Computed values

Formula  Space group  Case  Method  Remark  Result  experimental value
Mg3Au(0001) slab  P6_3/mmc, #194  17.1 Å film  rSCAN  -  DOS near E_F (about ±0.2 eV) 0.326 states/eV per atom  -
CuPt-ordered GaAs0.5Sb0.5  -  -  PBE  doubtful  DOS near E_F (about ±0.2 eV) 0.022 states/eV per atom  -
antimony selenide  Pnma, #62  isolated sheet, 1 layer  PBE+D3  -  IP 5.32 eV  Sb2Se3 (orthorhombic, Pbnm setting, Pnma): ionisation energy = 5.13 eV ((100) face, XPS valence band edge and secondary electron cut-off)
GeBi2Te4  -  Br substituting for Te (3-fold site) in a sheet, 1 in 16  LDA  -  calculated largest gap near E_F 0.869 eV; calculated energy gap between occupied and unoccupied states 0.000 eV  -
ordered PdSn0.5Ge0.5(100) slab  Pmn2_1, #31  5.3 Å film  PET-MAD-S 1.6 (machine-learned potential)  -  E_surf 1.09 J m-2  -
L10 NiPt(110) slab  -  3.8 Å film  PBEsol  -  DOS near E_F (about ±0.2 eV) 1.583 states/eV per atom; spin polarization P close to the Fermi level -48.55 %; highest spin magnetic moment among all atomic sites 0.777 μB  -
CsCl-type potassium chloride  -  -  PBEsol  -  atomic volume 25.8 Å³/atom  KCl (Fm-3m): volume = 30.94 Å³/atom (diffraction)
TaCo2Al(110) slab  P4/mmm, #123  3.9 Å film  r2SCAN  doubtful: it includes the strain energy of another functional's geometry  E_surf 2.38 J m-2  -
ordered Sn0.5Ge0.5Se2  P2/m, #10  isolated sheet, 1 layer  optB86b-vdW  -  IP 5.86 eV  -
hafnium oxide  Pca2_1, #29  -  CHGNet 0.3.0+D3(BJ) (machine-learned potential)  -  atomic volume 11.1 Å³/atom  HfO2 (P21/c): volume = 11.53 Å³/atom (diffraction)
VPtNi(100) slab  Imm2, #44  4.0 Å film  MACE-MPA-0 (machine-learned potential)  -  E_surf 2.20 J m-2  -
NbPSe(001) slab  Immm, #71  6.2 Å film  PBE  -  DOS near E_F (about ±0.2 eV) 0.522 states/eV per atom  -
Ti3AgS3  P6_3/mmc, #194  -  PBEsol  -  DOS near E_F (about ±0.4 eV) 0.867 states/eV per atom  -
AgCu3O2  R-3m, #166  -  PBE  -  length of lattice vector a 5.707 angstrom; c-axis lattice parameter 9.363 angstrom; ρ 6.233 g/cc; mean nearest-neighbor separation 1.919 angstrom; shortest nearest-neighbor distance 1.844 angstrom  -
ordered CdS0.4Se0.2Te0.4  R3m, #160  -  PBEsol  -  length of lattice vector a 4.347 angstrom; c-axis lattice parameter 53.40 angstrom; ρ 5.476 g/cc; mean nearest-neighbor separation 2.625 angstrom; shortest nearest-neighbor distance 2.531 angstrom  -
Co3PdSi4  R3, #146  -  GFN1-xTB (tight binding)  -  atomic volume 12.3 Å³/atom  -
NiAl  R-3m  neutral Ni-on-Al antisite, 32-atom cell  r2SCAN  -  DOS near E_F (about ±0.4 eV) 0.524 states/eV per atom  -
Mg4AsCl5  P-62m, #189  -  PET-OMAD-S+D3(BJ) (machine-learned potential)  -  second-order elastic constant C44 17.19 GPa; Voigt-Reuss-Hill Poisson ratio ν_VRH 0.359  -
LiRh2As(110) slab  Fm-3m, #225  8.3 Å film  LDA  -  vacuum work function 4.35 eV  -
SrAl4  I4/mmm, #139  neutral point defect V_Sr, 45-atom cell, Al-rich  TPSS  doubtful: it includes the strain energy of another functional's geometry  ΔE_f 1.92 eV  -
Lu2GeSiO7  Cm, #8  -  WC  -  m_e* 0.43 mₑ  -
Sc2InN3  C2/m  -  LAK  -  calculated largest gap near E_F 1.595 eV; calculated energy gap between occupied and unoccupied states 1.595 eV  -
Fe2Co3NiO8  R-3m, #166  -  PET-OMat-S (machine-learned potential)  -  modulus of rigidity (Hill average) 82.03 GPa; Young's modulus E in the Hill approximation 212.0 GPa; Γ-point frequency of the computational cell's topmost phonon branch 635.2 cm-1; mixing energy relative to FeNi2O4 and FeCo2O4 in the Fd-3m structure -28.27 meV/atom; Voigt-Reuss-Hill Poisson ratio ν_VRH 0.292; aggregate compressional wave velocity V_P 7.036 km/s  -
Ag3Pd  Pm-3m  (111) surface, 7.1 Å film  RPBE  doubtful  DOS near E_F (about ±0.2 eV) 0.175 states/eV per atom  -